CrGeTe2 in Pnnm, (100) surface, 6.8 Å film / DFT (PBE) / net spin moment 1.0 μB per atom
chromium arsenide, slab model of the (010) surface, thickness ~7 Å, Sb replacing the outermost As atoms / DFT (PBE) / net spin moment 1.4 μB per atom
cobalt, slab model of the (0001) surface, thickness ~14 Å, Pd replacing the outermost Co atoms / DFT (PBE) / net spin moment 1.2 μB per atom
Mn2GaAl in Pmmm, (110) surface, 6.5 Å film / r2SCAN meta-GGA / net spin moment 1.7 μB per atom
rutile VO2 in P42/mnm, (100) surface, 13.7 Å film / DFT (PBEsol) / net spin moment 0.3 μB per atom
orthorhombic Ag2Co2AlGaO6 in Pmm2 / HSE06 hybrid DFT (remark: not the ground state) / net spin moment 0.5 μB per atom
CrI2Cl, 2D sheet / HSE06 hybrid DFT / net spin moment 0.8 μB per atom
hexagonal Mn3Sn(0001) slab in P63/mmc, 6.4 Å slab / DFT (PBEsol) / net spin moment 1.5 μB per atom
Fe3Pt, slab model of the (111) surface, ca. 11 Å thick / DFT-LDA / net spin moment 1.9 μB per atom
cubic manganese disulfide(001) slab in Pa-3, 5.4 Å slab / DFT (PBE) / net spin moment 1.0 μB per atom
monoclinic Ca3MnO4(010) slab in C2/m, 5.0 Å slab / PBE+U / net spin moment 0.6 μB per atom
orthorhombic CoFe(010) slab in Cmmm, 4.0 Å slab / DFT (PBE) / net spin moment 2.3 μB per atom
hexagonal CoAg in P-6m2 / optB86b-vdW / net spin moment 0.8 μB per atom
orthorhombic FeCoNi(010) slab in Imm2, 8.8 Å slab / DFT (PBE) / net spin moment 1.7 μB per atom
NiP2SnSe6 in C2 / rev-vdW-DF2 / net spin moment 0.2 μB per atom
CoHf, slab model of the (110) surface, thickness ~9 Å, Al replacing the outermost Hf atoms / DFT (PBEsol) / net spin moment 0.2 μB per atom
orthorhombic VSn3O8 in Immm / DFT-LDA / net spin moment 0.1 μB per atom
MnNiAl2 in P4/mmm / DFT (PBE) / net spin moment 0.5 μB per atom; vs experiment: Ni0.5Mn0.5Al (alloy, Pm-3m): saturation moment per atom 0.385 μB (4 K, vibrating sample magnetometry)
hexagonal MgGdGa in P-62m / DFT (PBEsol) / net spin moment 2.3 μB per atom
tetragonal Mn4Ru2SiGe in P-4m2 / rev-vdW-DF2 (remark: doubtful) / net spin moment 0.5 μB per atom
CaCu5-type lanthanum pentanickel / DFT-LDA / net spin moment 0.2 μB per atom
tetragonal CoAgAl2 in P4/mmm / DFT-LDA / net spin moment 0.1 μB per atom
RuCoNiAl in F-43m, (110) surface, 6.1 Å film / DFT (PBEsol) (remark: doubtful) / net spin moment 0.5 μB per atom
Mn2ZnAl in P4/mmm, (110) surface, 5.7 Å film / DFT-LDA / net spin moment 1.4 μB per atom